formula & symmetry & case & functional & remark & E$_{form}$ [eV per atom] & measured \\
\hline
CoNiB2 & Pmc21 & - & SevenNet-l3i5 (machine-learned potential) & - & -0.34 & - \\
AgSbS2 & P4mm & - & MS2 & - & -0.12 & AgSbS2 (phase not stated): formation enthalpy = -103 kJ/mol (298 K, EMF) \\
EuAgAl$_3$ & I4mm, no. 107 & - & HSE06 & - & -0.32 & - \\
PdCrSe$_4$ & P2/m, no. 10 & magnetic ordering: ferromagnetic & rev-vdW-DF2 & - & -0.35 & - \\
Sn$_5$Ge$_6$C & P3m1, no. 156 & - & PBEsol & - & 0.36 & - \\
Nb$_2$TiTa$_2$C$_5$ & R3m, no. 160 & - & r²SCAN & - & -0.80 & - \\
PtAgF$_4$ & C2/m, no. 12 & - & WC & - & -1.11 & - \\
yttrium(III) fluoride & P6$_3$/mmc, no. 194 & - & PBEsol & - & -4.09 & YF3 (Pnma): formation enthalpy = -1718.8 kJ/mol (298 K) \\
Hf$_4$Pt$_3$Co & Pm, no. 6 & - & HSE06 & - & -0.96 & - \\
Mg$_5$BeSSe$_5$ & R3, no. 146 & - & vdW-DF3-opt2 & doubtful: it includes the strain energy of another functional's geometry & -1.24 & - \\
Au$_3$Ag$_4$Cu$_2$Sn$_3$ & P3m1, no. 156 & - & r2SCAN+D3(BJ) & - & 0.15 & - \\
AuPdSn4 & I-4m2 & - & BEEF-vdW & - & -0.11 & - \\
Cs$_2$BiF$_6$ & Fm-3m, no. 225 & - & AM05 & doubtful: it includes the strain energy of another functional's geometry & -2.40 & - \\
Mg$_2$Sc$_3$AlO$_8$ & R-3m, no. 166 & - & SevenNet-l3i5 (machine-learned potential) & - & -3.17 & - \\
Pd2NiSn4 & C2/m & - & MACE-MPA-0 (machine-learned potential) & - & -0.34 & - \\
Mo$_3$Ag$_4$Cu & P2/m, no. 10 & - & MS1 & doubtful: it includes the strain energy of another functional's geometry & 0.50 & - \\
LiTiPb2O6 & R3 & - & SevenNet-0 (machine-learned potential) & - & -1.75 & - \\
RhSn$_2$ & Fddd, no. 70 & - & BEEF-vdW & doubtful: it includes the strain energy of another functional's geometry & -0.31 & - \\
Ti$_3$PbO & Pm-3m, no. 221 & - & r²SCAN & - & -1.13 & - \\
D022 VPt$_3$ & I4/mmm, no. 139 & magnetic ordering: ferromagnetic & PBEsol & - & -0.47 & VPt3 (I4/mmm): formation enthalpy = -110 kJ/mol, or -0.284 eV/atom (direct synthesis calorimetry at 1473 K) \\
CaIn$_2$As & P4/mmm, no. 123 & - & AM05 & doubtful: it includes the strain energy of another functional's geometry & -0.43 & - \\
Ce$_2$CuRuSi$_2$ & P-4m2, no. 115 & - & r²SCAN & doubtful: the cell isn't fully relaxed & -0.60 & - \\
Zr$_2$Ti$_3$Cr & R-3m, no. 166 & - & LDA & doubtful: it includes the strain energy of another functional's geometry & 0.13 & - \\
Ti2Fe2RhPdAl2 & P-4m2 & - & HSE06 & doubtful: it includes the strain energy of another functional's geometry & -0.61 & - \\